Computed values

r2SCAN run on Rb2O2 (Immm, orthorhombic) finished: density = 3.81 g cm⁻³, E_hull (compound itself excluded from the hull) = -96 meV per atom, cohesive energy = 2.92 eV per atom [experiment: density 3.65 g/cm³ (273 K)]
HSE06 run on NaSe (P-62m, hexagonal) finished: calculated energy gap = 0.9 eV
r2SCAN run on Li5Tc3O13 (P21, monoclinic) finished: formation enthalpy = -1.8 eV per atom
r2SCAN+D4 run on HgBr4 (I4/m, tetragonal) finished: average volume per atom = 31 A^3/atom
r2SCAN+U run on Ca4Mn3O7 (R-3m, rhombohedral) finished: magnetization M = 0.0 Bohr magnetons per atom
PBE0 run on Li2GeO3 (Cmc21, orthorhombic) finished: calculated energy gap = 6.5 eV [experiment: optical gap 6.0 eV]
r2SCAN run on Ba3CoFe2O9 (R-3m) finished: magnetization M = 0.5 Bohr magnetons per atom
HSE06 run on FeAsS (P21/c) finished: calculated energy gap = 1.3 eV [experiment: band gap 0.78 eV]